First-principles data

Formula  Space group  Theory  Remark  Result  experiment
TeSe4  Cc  r²SCAN+rVV10  elastically unstable  elastic constant (C46) -4.1 GPa  -
InCu2Mg8  C2/m  r²SCAN  -  interband ε2 (3 eV) 4.6; interband ε2 (5 eV) 1.3  -
kingstonite (Rh3S4)  -  r²SCAN  -  states at the Fermi level 0.21 per eV per atom  -
CmTc2O8  P-3m1  r²SCAN+rVV10  -  formation energy -1.97 eV/atom  -
VTiI6  P-31m  r²SCAN+U+rVV10  -  mean spins with what they induce (V) 3 μB  -
V2HgSe4  C2/m  r²SCAN+rVV10  -  formation energy -0.66 eV/atom  -
AlAgCs2Cl6  P-3m1  r²SCAN+rVV10  -  electron mass (in the ab plane) 0.44 m_e; electron mass (along c) 0.42 m_e  -
PtCu4O5  P2/m  r²SCAN  -  sizes of spin moments (with spin-orbit coupling, Cu) 0.56 μB  -
Pd2Mg4La  P42/mnm  r²SCAN  -  formation energy -0.53 eV/atom  -
CaRuAl4Si2  P4/mmm  r²SCAN  -  unscreened plasma energy of free electrons 3.87 eV; least unscreened plasma energy over polarisations 3.81 eV; lowest plasmon 16.19 eV; sunlight absorbed by an opaque piece 47 %; daylight through a 10 nm film 25 %; width of hyperbolic range 0.00 eV  -
Co2MoNb2Ta  Fmm2  r²SCAN  -  quadrupole coupling size (Nb) 46.8 MHz; highest NQR line (Nb) 7.50 MHz; field gradient Vzz (Mo) -1.24 ×10²¹ V/m²; field gradient's asymmetry (Mo) 0.80; quadrupole coupling size (Mo) 0.657 MHz; highest NQR line (Mo) 0.180 MHz  -
MgPd6Te2  P-62m  r²SCAN  -  shear modulus 20.1 GPa; Young's modulus 57.0 GPa; Poisson ratio 0.42; density 9.82 g/cm³; hydrostatic bulk modulus 115 GPa; universal anisotropy index 1.9  -
BiMg5  Pmmn  r²SCAN  -  interband ε2 (0.5 eV) 134; interband ε2 (0.75 eV) 101; interband ε2 (1 eV) 66; interband ε2 (1.25 eV) 44; interband ε2 (1.5 eV) 30; interband ε2 (2 eV) 20  -
NpTlNa2Br6  R3  r²SCAN+rVV10  -  electron density of states mass 17 m_e; effective density of conduction states at 300 K 1.8e+21 per cm³; distance to the next conduction band of its spin 0.10 eV; distance to the conduction bottom of the other spin 0.77 eV; hole density of states mass 14 m_e; effective density of valence states at 300 K 1.3e+21 per cm³  -
K3CaCr2Cl9  P-3m1  r²SCAN+U+rVV10  -  net magnetic moment 0.53 μB/atom  -
NiBaSe2  P4/nmm  r²SCAN  -  net magnetic moment 0.00 μB/atom  -
ordered Hf0.5Ti0.5Cr2  F-43m  r²SCAN  -  unscreened plasma energy of free electrons 4.08 eV; lowest plasmon 10.16 eV; plasmonic quality −ε1/ε2 at 633 nm 0.20; sunlight absorbed by an opaque piece 36 %; daylight through a 10 nm film 11 %; mean interband ε2 from 800 to 2500 nm 44  -
SnAgPd6  P4/mmm  r²SCAN  -  electrons per atom (filled shells, Pd 4d) 9.4; band centre from the Fermi level (filled shells, Pd 4d) -2.48 eV; electrons per atom (filled shells, Ag 4d) 9.8; band centre from the Fermi level (filled shells, Ag 4d) -4.37 eV; electrons per atom (filled shells, Sn 5s) 1.3; band centre from the Fermi level (filled shells, Sn 5s) -8.13 eV  -
InCaSe2  P4/mmm  r²SCAN+rVV10  -  elastic constant (C11) 93.5 GPa; elastic constant (C12) 41.4 GPa; elastic constant (C13) 36.4 GPa; elastic constant (C33) 92.7 GPa; elastic constant (C44) 16.5 GPa; elastic constant (C66) 39.3 GPa  -
NiMgCa6  R-3m  r²SCAN  -  quadrupole coupling size (Mg) 1.40 MHz; highest NQR line (Mg) 0.419 MHz; field gradient Vzz (Ni) 0.73 ×10²¹ V/m²; field gradient's asymmetry (Ni) 0.00; quadrupole coupling size (Ni) 2.87 MHz; highest NQR line (Ni) 1.43 MHz  -
Pu2FeSrN4  Cmcm  r²SCAN  -  mean Bader charge (Sr) 1.49 e; mean Bader charge (Fe) 1.08 e; mean Bader charge (Pu) 1.94 e; mean Bader charge (N) -1.61 e  -
WTi7N8  Fm-3m  r²SCAN  -  mean interband ε2 from 800 to 2500 nm 31  -
Sn3BiTe6  P21/m  r²SCAN+rVV10  -  states at the Fermi level per eV per atom of its element (Bi 6s) 0.028; states at the Fermi level per eV per atom of its element (Bi 6p) 0.072; states at the Fermi level per eV per atom of its element (Sn 5s) 0.17; states at the Fermi level per eV per atom of its element (Sn 5p) 0.048; states at the Fermi level per eV per atom of its element (Te 5s) 0.006; states at the Fermi level per eV per atom of its element (Te 5p) 0.26  -
Ti3La4O12  P-1  r²SCAN  -  calculated band gap 2.30 eV  Ti3La4O12 (R-3): band gap 3.9 eV (powder, diffuse reflectance)